Simulation summary

Li4AuF5 in No. 166
functional: DFT-PBE
CBM effective mass: 2.15 mₑ

Sc4InN5 in No. 71
functional: PBE0
theoretical energy band gap: 2.34 eV

Cu3NbSe2S2 in Cmm2
functional: DFT-r2SCAN
V/N: 21.6 Å3/atom

Ge3Si3N8 in No. 6, +3% (100) biaxial strain, out-of-plane dimension fixed
functional: PET-MAD-S 1.6+D3(BJ) (machine-learned potential)
E_strained − E_unstrained: 31.48 meV/atom
mean in-plane stress (negative in compression): 14.10 GPa

zirconium nitride in No. 194
functional: DFT-PBEsol
V/N: 11.8 Å3/atom
lab value: ZrN (Fm-3m): volume = 11.99 Å³/atom (diffraction)

Sr3P4 in No. 43
functional: r2SCAN+rVV10
remark: doubtful
hole eff. mass (directional harmonic avg.): 1.258 mₑ

NbMo3S7Se in No. 6
functional: GFN1-xTB (tight binding)
remark: doubtful: it relaxed to a cell whose proportions differ from the given one's by over 8%
D(E) averaged from about 0.4 eV below to about 0.4 eV above EF: 0.400 states/eV per atom
VRH shear modulus G: 20.28 GPa
E_VRH: 53.78 GPa
Voigt-Reuss-Hill Poisson ratio ν_VRH: 0.326

SnSiGe2 in No. 160
functional: PW91
D(E) averaged from about 0.2 eV below to about 0.2 eV above EF: 0.036 states/eV per atom